Simulation summary

Formula  Space group  Case  measured  Functional  Remark  Result
Ge₃In₅  P2₁/c, #14  -  -  r2SCAN  -  volume 25.6 Å³ per atom
Cs₂Sb₂Si  Ibam, #72  -  -  diffusion Monte Carlo on cohesion (with LDA's fixed nodes)  -  cohesive energy by diffusion Monte Carlo 2.73 eV per atom
GeO₂  C2/m, #12  -  GeO2 (P42/mnm): electronic permittivity = 4.1 (in the basal plane)  r2SCAN  -  electronic permittivity by r2SCAN 2.99
Mn3WO6  Pc  -  Mn3WO6 (Ni3TeO6-type, R3): ordered moment = 4.4 μB (for Mn, 5 K, neutron powder diffraction)  r2SCAN+U  -  largest atomic moment 4.16 μB; magnetisation 0.00 T; lead of parallel spins over the best other order -27 meV per magnetic atom
La₂O₅V  P2₁/m, #11  -  -  r2SCAN+U  -  largest atomic moment 0.73 μB; magnetisation 0.00 T; lead of parallel spins over the best other order -10 meV per magnetic atom
BaMo₂O₄  P2₁2₁2, #18  -  -  r2SCAN+U  -  bulk modulus 102 GPa
BaCoTe3  Pbcm  -  -  r2SCAN  -  calculated least direct gap 0.45 eV
AlC₂Cr₃Mg₂O₁₂  R3, #146  -  -  r2SCAN  the magnetic order is undecided  largest atomic moment 2.32 μB; magnetisation 0.18 T; lead of parallel spins over the best other order -139.7 meV per magnetic atom
RbTiTe2  C2/m  (20-1) surface  -  r2SCAN  -  ionization potential 4.08 eV
BiLaPdS₅  P2₁/c, #14  -  -  r2SCAN+rVV10  -  energy of formation -0.99 eV per atom
CoMnSi₂  P2₁, #4  (10-1) facet  -  r2SCAN  -  work function 4.77 eV
Li2MoTe3  C2/m  -  -  r2SCAN  -  energy of formation -0.56 eV per atom
Y2Cu2O5  P21/m  -  Y2Cu2O5 (Pna21): formation enthalpy = -2210 kJ/mol, or -2.545 eV/atom (powder, 298.15 K)  r2SCAN+U  -  energy of formation -2.50 eV per atom
C₄Mn₅V₇  P4/mmm, #123  -  -  r2SCAN  -  net moment 0.49 μB per atom
Mn4Si3  P-31m  -  -  r2SCAN  -  net moment 1.50 μB per atom
Al₃Si  P2₁/m, #11  -  -  r2SCAN  -  density 2.53 g/cm³; energy above competing phases 123 meV/atom; cohesive energy 3.74 eV/atom; states at Fermi level 0.32 per eV per atom
Bi₂MoO₅  C2/m, #12  -  -  r2SCAN+rVV10  -  energy of formation -1.60 eV per atom
Co(H2PO2)Cl·H2O  Pbca  -  -  r2SCAN+U+rVV10  -  calculated band gap 3.70 eV
Ca₅La₂Mn₈O₂₄  Pm, #6  -  -  r2SCAN+U  -  net moment 0.00 μB per atom
MgTeTi  P4/nmm, #129  -  -  r2SCAN+rVV10  -  volume 21.1 Å³ per atom
Mn₈Ta₃V  P3m1, #156  -  -  r2SCAN  -  bulk modulus 125 GPa
CsBO2  I4/mcm  -  -  HSE06  -  calculated band gap 6.21 eV
Bi₂O₃  R-3c, #167  -  Bi2O3 (phase not stated): band gap = 2.8 eV (n-type electrode)  DD-r2SCANH with spin-orbit coupling  -  calculated band gap 3.34 eV
Ni2In-type CaF₂  P6₃/mmc, #194  -  CaF2 (fluorite, Fm-3m): formation enthalpy = -1215 kJ/mol (298 K)  r2SCAN  -  energy of formation -4.05 eV per atom
Ir₂O₆Ru  P4₂/mnm, #136  -  -  r2SCAN  -  energy of formation -1.04 eV per atom
AlMo₃N₅  P-31m, #162  -  -  r2SCAN  -  calculated band gap 0.00 eV
Mg₇Mo₂O₁₀  C2/m, #12  -  -  r2SCAN+U  -  calculated least direct gap 3.02 eV
O₄TiZr  P2/c, #13  -  O4TiZr (alloy, Pbcn): Young's modulus = 161 GPa (impulse excitation on ceramics of several porosities)  r2SCAN  -  shear modulus 87 GPa; Young's modulus 229 GPa
S₄TiW  P2₁/m, #11  -  -  r2SCAN+rVV10  -  density 5.31 g/cm³; energy above competing phases 115 meV/atom; cohesive energy 5.37 eV/atom; states at Fermi level 0.30 per eV per atom
FeGaIrO₆Sc  P31m, #157  -  -  r2SCAN  -  net moment 0.00 μB per atom
Al₃Ca₂Mn  P4₃32, #212  -  -  r2SCAN  -  volume 21.1 Å³ per atom
In₃Ni₂Rh  Cmmm, #65  -  -  r2SCAN  -  density 8.70 g/cm³; energy above competing phases 28 meV/atom; cohesive energy 3.95 eV/atom; states at Fermi level 0.43 per eV per atom